crystal  space group  measured  theory  remark  result
Ba3Bi2S4Te2  R-3m  -  r²SCAN+rVV10  -  pressure coefficient dω/dp of the highest optical phonon 5.3 cm-1/GPa; mode Grüneisen parameter of the highest-frequency phonon 0.74; lowest mode Grüneisen constant from 50 cm-1 upwards 0.38; modulus of volume elasticity 36 GPa
CaAuIn  Pnma  -  r²SCAN  -  pressure coefficient dω/dp of the highest optical phonon 5.8 cm-1/GPa; mode Grüneisen parameter of the highest-frequency phonon 1.94; lowest mode Grüneisen constant from 50 cm-1 upwards 1.1; modulus of volume elasticity 64 GPa
epsilon-Cu3Sn  Pmmn  bulk modulus 113.8 GPa (ultrasonic pulse-echo)  r²SCAN  -  pressure coefficient dω/dp of the highest optical phonon 3.9 cm-1/GPa; mode Grüneisen parameter of the highest-frequency phonon 2.20; lowest mode Grüneisen constant from 50 cm-1 upwards 1.6; modulus of volume elasticity 123 GPa
ordered Cd0.25Zn0.75Se  P-4m2  -  r²SCAN+rVV10  -  pressure coefficient dω/dp of the highest optical phonon 4.2 cm-1/GPa; mode Grüneisen parameter of the highest-frequency phonon 1.16; lowest mode Grüneisen constant from 50 cm-1 upwards -1.1; modulus of volume elasticity 64 GPa
O4ScW  Cmmm  -  r²SCAN+U  -  pressure coefficient dω/dp of the highest optical phonon 5.0 cm-1/GPa; mode Grüneisen parameter of the highest-frequency phonon 1.27; lowest mode Grüneisen constant from 50 cm-1 upwards -5.7; modulus of volume elasticity 214 GPa
GaNbO6Sr2  I4/m  -  r²SCAN  -  pressure coefficient dω/dp of the highest optical phonon 6.2 cm-1/GPa; mode Grüneisen parameter of the highest-frequency phonon 1.31; lowest mode Grüneisen constant from 50 cm-1 upwards 0.75; modulus of volume elasticity 177 GPa
Zr2O(PO4)2 (zirconium oxide phosphate)  Cmce  -  r²SCAN  -  pressure coefficient dω/dp of the highest optical phonon 8.0 cm-1/GPa; mode Grüneisen parameter of the highest-frequency phonon 0.98; lowest mode Grüneisen constant from 50 cm-1 upwards -25.8; modulus of volume elasticity 159 GPa
NiPt3  I4/mmm  -  r²SCAN  In frozen waves, with the same functional and other k-points, the mode nearest to the one at 110 cm⁻¹ lies at 100, so that frequency is doubtful  pressure coefficient dω/dp of the highest optical phonon 2.2 cm-1/GPa; mode Grüneisen parameter of the highest-frequency phonon 2.70; modulus of volume elasticity 247 GPa
Ca2V3O8  C2/m  -  r²SCAN+U  -  pressure coefficient dω/dp of the highest optical phonon 3.8 cm-1/GPa; mode Grüneisen parameter of the highest-frequency phonon 0.69; lowest mode Grüneisen constant from 50 cm-1 upwards 0.39; modulus of volume elasticity 130 GPa